| compound | space group | case | experimental value | functional | remark | result |
|---|---|---|---|---|---|---|
| ordered Ta0.1Nb0.9 | P4/mmm | biaxial ε∥ = -1%, (001) plane | - | DFT-PBEsol | - | average volume per atom 17.3 Å^3/atom |
| GeSe | P63/mmc | at 2 GPa | - | DFT-PBEsol | - | mean density of states in a window of roughly ±0.2 eV centred on EF 0.178 states/eV per atom; mean magnitude of the group velocity on the Fermi surface 7.408 10⁵ m/s |
| Ti5Cu3Pt2 | P3m1 | - | - | EAM (force field) | - | elastic stiffness c44 34.78 GPa; polycrystalline Poisson's ratio ν (Hill average) 0.360; vL (polycrystal) 4.408 km s⁻¹; vt (polycrystal) 2.059 km s⁻¹; Debye temperature ΘD from the average sound velocity 278.2 K |
| MnRhAsO | Pmmn | spins up-down-up-down | - | DFT (LDA) | - | computed band gap 0.00 eV |
| osmium tetroxide | I-42m | - | - | rSCAN | - | computed band gap 3.62 eV |
| Nb3TaVN5 | Cm | (001) in-plane biaxial strain of +2%, no out-of-plane cell relaxation | - | DFT-PBEsol | doubtful: the average over energy may be far from the value at the Fermi level itself, and can even change the other way | mean density of states in a window of roughly ±0.2 eV centred on EF 0.141 states/eV per atom |
| K3TaSeTe3 | R3m | +0.5% uniaxial strain along [0001] | - | DFT-PBEsol | - | electron effective mass 0.94 m_0 |
| Fe3Mn2Ni5 | P3m1 | - | - | MACE-MPA-0 (machine-learned potential) | without LO-TO splitting | maximum zone-center phonon frequency (no LO-TO splitting) 271 cm⁻¹ |
| titanium(III) oxide | Ia-3 | - | Ti2O3 (R-3c): volume = 10.44 Å³/atom (diffraction) | DFT-r2SCAN | - | average volume per atom 10.7 Å^3/atom |
| Pb3WO6 | Fm-3m | at 3 GPa | - | PET-MAD-S 1.6 (machine-learned potential) | - | average volume per atom 15.4 Å^3/atom |
| MgPd4Ag4 | I4/mmm | - | - | PET-OMat-S (machine-learned potential) | - | average volume per atom 16.5 Å^3/atom |
| MnNiSeS | Pmm2 | [010] axis strained by +2%, remaining dimensions unchanged | - | DFT-HSE06 | - | mean density of states in a window of roughly ±0.2 eV centred on EF 0.244 states/eV per atom; mean magnitude of the group velocity on the Fermi surface 6.918 10⁵ m/s |
| Sc6ZnS2 | P-62m | - | - | DFT-PBEsol | - | formation energy from the elements -0.82 eV/atom |
| Hf3Ta2VN6 | P3m1 | - | - | DFT-r2SCAN | doubtful | crystallographic density Dx 13.31 g/cm3; mean nearest-neighbour distance 2.187 Å; a 3.015 Å; length of lattice vector c 16.36 Å; mean distance d_avg of the 6 nearest atoms from the V site 2.140 Å |
| ordered BiOCl0.5Br0.5 | - | 2D sheet, in-plane strain: -2%, biaxial | - | SevenNet-l3i5+D3(BJ) (machine-learned potential) | - | minimum optical phonon frequency ω_min at the Γ point (imaginary modes negative) 71.34 cm⁻¹ |
| CuCdSn4O6 | Pm | - | - | DFT-PBEsol | doubtful | average volume per atom 17.3 Å^3/atom |